{"compound": "Mo3Ti3C4Si2", "space_group": "P-3m1, No. 164", "method": "PBEsol", "density of states within about 0.4 eV of the Fermi energy [states/eV per atom]": 0.526}
{"compound": "NiCoSi4", "space_group": "C2/m, No. 12", "system": "[010], [001] shear strain component = +6.75%", "method": "LDA", "density of states within about 0.4 eV of the Fermi energy [states/eV per atom]": 0.192}
{"compound": "Sn2CuAu", "space_group": "R3, No. 146", "system": "(0001) biaxial strain, ε = +2%", "method": "LAK", "density of states within about 0.4 eV of the Fermi energy [states/eV per atom]": 0.339}
{"compound": "CrMo5Zr2N8", "space_group": "P2/m, No. 10", "system": "6 GPa", "method": "vdW-DF2", "density of states within about 0.4 eV of the Fermi energy [states/eV per atom]": 0.524}
{"compound": "NiCoFe2B4", "space_group": "Pm, No. 6", "system": "[001], [010] shear strain component = +5.4%", "method": "revTPSS", "density of states within about 0.4 eV of the Fermi energy [states/eV per atom]": 0.519, "spin polarization ratio near the Fermi energy [%]": -33.11, "maximum local spin moment [μ_B]": 0.922, "energy relative to the unstrained structure [meV atom⁻¹]": 15.16, "shear stress σ_s [GPa]": 11.69}
{"compound": "Hf2TiMoSi2", "space_group": "P21/m", "method": "LDA", "density of states within about 0.4 eV of the Fermi energy [states/eV per atom]": 0.638, "maximum local spin moment [μ_B]": 0.000}
{"compound": "WNb2O6", "space_group": "P42/mnm, No. 136", "method": "PBEsol", "density of states within about 0.4 eV of the Fermi energy [states/eV per atom]": 0.445}
{"compound": "Al5W2N7", "space_group": "P-6m2, No. 187", "system": "lattice fixed to that of W2Mo5N7", "method": "PBEsol", "density of states within about 0.4 eV of the Fermi energy [states/eV per atom]": 0.133}
{"compound": "cubic GaMn3", "space_group": "Fm-3m, No. 225", "system": "collinear AFM, moments changing sign from one (110) plane to the next", "expt.": "GaMn3 (I4/mmm): ordered moment = 2 μB (powder, for Mn, neutron diffraction)", "method": "MS2", "density of states within about 0.4 eV of the Fermi energy [states/eV per atom]": 0.751, "maximum local spin moment [μ_B]": 2.061}
{"compound": "hexagonal close-packed nickel", "system": "collinear AFM, moments changing sign from one (11-20) plane to the next", "method": "vdW-DF-cx", "remark": "doubtful", "density of states within about 0.4 eV of the Fermi energy [states/eV per atom]": 2.297}
{"compound": "SnHgAu2", "space_group": "P-6m2, No. 187", "system": "0.5 GPa", "method": "rSCAN", "density of states within about 0.4 eV of the Fermi energy [states/eV per atom]": 0.333}
{"compound": "MoReS3Se", "space_group": "P3m1", "system": "+3.6% biaxial strain in the (0001) plane", "method": "r2SCAN", "remark": "doubtful", "density of states within about 0.4 eV of the Fermi energy [states/eV per atom]": 0.378, "spin polarization ratio near the Fermi energy [%]": 40.73}
{"compound": "Al8AgCuNi2Pt4", "space_group": "Imm2, No. 44", "method": "PBEsol", "density of states within about 0.4 eV of the Fermi energy [states/eV per atom]": 0.293}
{"compound": "Co4GeSi", "space_group": "Pmc21, No. 26", "system": "FM state", "method": "rVV10", "density of states within about 0.4 eV of the Fermi energy [states/eV per atom]": 1.041, "spin polarization ratio near the Fermi energy [%]": -7.05, "maximum local spin moment [μ_B]": 0.468}
{"compound": "O3-TiNaO2", "space_group": "R-3m, No. 166", "method": "LDA", "density of states within about 0.4 eV of the Fermi energy [states/eV per atom]": 0.467}
{"compound": "In2Ni8Se", "space_group": "P4/mmm, No. 123", "method": "LDA", "density of states within about 0.4 eV of the Fermi energy [states/eV per atom]": 0.653}